| formula | space group | system | experiment | theory | remark | result |
|---|---|---|---|---|---|---|
| RhCoFe2 | Fm-3m | - | - | r2SCAN meta-GGA | - | net spin moment 2.31 Bohr magnetons per atom |
| SbBr4(331) surface | Fd-3m | - | - | r2SCAN+rVV10 | - | WF 6.03 eV |
| Ir3ScB | Pm-3m | - | - | r2SCAN+rVV10 | - | formation energy -0.68 eV/atom |
| AlCo2Ge2 | P4/nmm | - | - | r2SCAN+rVV10 | - | γ_min for Γ-point modes with ω > 50 cm⁻¹ 1.07; Grüneisen constant of the highest-wavenumber vibration at the Brillouin zone centre 2.11; pressure coefficient of the highest-frequency Raman mode 4.38 cm⁻¹ per GPa; pressure coefficient of the highest zone-center phonon frequency 4.38 cm⁻¹ per GPa; maximum zone-center phonon frequency without the nonanalytic correction 314 cm-1; bulk modulus from hydrostatic compression 151 GPa |
| BaB2C8 | P2_1/c | - | - | HSE06 hybrid DFT | - | net spin moment 0.00 Bohr magnetons per atom |
| KBO2 | R-3c | (10-11) surface | - | r2SCAN meta-GGA | - | surface formation energy 0.35 J/m^2 |
| gadolinium sesquioxide (Gd2O3) | C2/m | - | Gd2O3 (Ia-3): band gap = 5.3 eV (approximate) | HSE06 hybrid DFT | - | theoretical lowest direct bandgap 5.34 eV; bandgap calculated with spin–orbit coupling (SOC) 5.30 eV |
| Ni3Ba2N2 | Cmce | double counting: following, bands: r2scan, kelvin: 600, wavelength: 5000 | - | r2SCAN+DMFT at 600 K with no U on the anions | - | band gap in the paramagnetic state (DMFT optics) 0.0 eV; DMFT reflectance at 5000 nm 74 %; absorption coefficient at a wavelength of 5000 nm from dynamical mean-field theory 20.9 per μm; ∫σ_DMFT(ω)dω/∫σ_band(ω)dω for ħω below 0.5 eV 88 %; share of incident solar energy absorbed by a flat surface in DMFT 65 %; DMFT luminous transmittance of a 10 nm thick metallic film 57 % |
| MnLiNaTe2 | P3m1 | - | - | r2SCAN+rVV10 | - | bulk modulus B0 28 GPa |
| V2TbK2RbO8 | P-3m1 | - | volume = 17.04 Å³/atom (diffraction) | r2SCAN+rVV10 | - | cell volume per atom 16.4 Å3/atom |
| aluminium antimonate (AlSbO4) | Pbcn | - | - | r2SCAN meta-GGA | - | phonon thermal conductivity κph in the direction where it is highest, from the Boltzmann equation with r2SCAN at 300 K 38.99 W/mK; ratio of lattice thermal conductivity to coefficient of linear thermal expansion at 300 K (r2SCAN) 6.82 MW/m |
| Th2CBr2 | R-3m | - | - | r2SCAN+rVV10 | - | width of the energy window where the principal components of Re ε differ in sign 0.50 eV; chroma C* 22; L* 57; a* (CIE 1976 L*a*b*) 0.00; b* color value (+ yellow, − blue) 22; lowest of the three principal plasma energies 0.10 eV |
| PtPdOs2Zr2Hf2Sb4(110) surface | C2 | - | - | r2SCAN meta-GGA | may be polar | surface formation energy 1.77 J/m^2 |
| wurtzite MgS | P63mc | (21-30) surface | - | r2SCAN+rVV10 | - | surface formation energy 0.76 J/m^2 |
| K3Na2LiAsP17 | P1 | - | - | r2SCAN meta-GGA | - | formation energy -0.38 eV/atom |
| BaNiO2 | Cmcm | - | volume = 15.66 Å³/atom (diffraction) | r2SCAN+U | - | cell volume per atom 15.7 Å3/atom |
| WV4Ta2Ti3O20 | Cmmm | - | - | r2SCAN+U | - | formation energy -2.90 eV/atom |
| Mg2BC | R3m | spin-orbit: if heavy | - | r2SCAN meta-GGA | - | phonon-limited resistivity at 300 K along the most conductive direction (r2SCAN, with any spin-orbit correction) 7.80 uOhm cm; maximum-to-minimum directional resistivity ratio from r2SCAN with any spin-orbit coupling correction 1.39; electrical resistivity due to phonon scattering at 77 K in the Ziman approximation, using r2SCAN with any correction for spin-orbit interaction 0.59 uOhm cm; phonon-limited TCR at 300 K (r2SCAN, including any SOC correction) 0.481 % per K; electron Drude lifetime τD at T = 300 K from r2SCAN, with spin–orbit correction if any 9.8 fs; plasma frequency (r2SCAN, with any SOC correction) 7.61 eV |
| cation-ordered orthorhombic zinc titanium nitride(320) surface | - | - | - | r2SCAN meta-GGA | may be polar | surface formation energy 1.87 J/m^2 |
| Sn4Hg | P6/mmm | - | - | r2SCAN meta-GGA | - | ρ 8.21 g/cm^3; E_hull (compound itself excluded from the hull) 106 meV atom⁻¹; E_coh 2.59 eV/atom; N(EF) 0.42 per eV per atom |
| WVAlO6 | Cmmm | - | - | r2SCAN+U | - | shear modulus μ 117 GPa; E 300 GPa |
| Cu2TiTe3 | Pmmn | - | - | r2SCANh | - | net spin moment 0.00 Bohr magnetons per atom |
| Mg2HgTe3 | P3m1 | (01-14) surface | - | r2SCAN+rVV10 | - | surface formation energy 0.39 J/m^2 |
| Cu4Si | P2_13 | - | - | r2SCAN, for the best-conducting or the mean polarisation | above a zero of ε1 at 0.23 eV that is too damped to count | first plasmon energy Ep (best-conducting or mean polarisation) 16.78 eV |
| BaGe2PN5 | P2_12_12_1 | - | - | HISS | - | HISS-predicted energy gap 4.71 eV; theoretical Eg^dir − Eg (HISS) 0.00 eV |
| PdTiSb | F-43m | - | - | r2SCAN meta-GGA | - | formation energy -0.56 eV/atom |
| MgSb2Se4 | Pnma | - | - | r2SCAN with the gap of HSE06, with independent particles | - | maximum principal index of refraction at λ = 1310 nm 3.70 |
| Li4ON2 | Imm2 | - | - | DFT (PBEsol) | - | theoretical band-gap energy 0.00 eV |
| HoCoNiB2 | I-4m2 | - | - | DFT (PBEsol) | - | ρ 9.10 g/cm^3; N(EF) 0.49 per eV per atom |
| V2TiO7 | Cc | - | - | r2SCAN+U+rVV10 | - | min. optical phonon freq. -14 cm-1; max. Gamma-point phonon frequency (incl. LO/TO splitting) 1056 cm-1 |
| chalcopyrite copper aluminum selenide | - | - | bulk modulus = 84 GPa (chalcopyrite) | r2SCAN meta-GGA | - | bulk modulus B0 72 GPa |
| TcSi | P-6m2 | - | - | r2SCAN meta-GGA | - | net spin moment 0.00 Bohr magnetons per atom |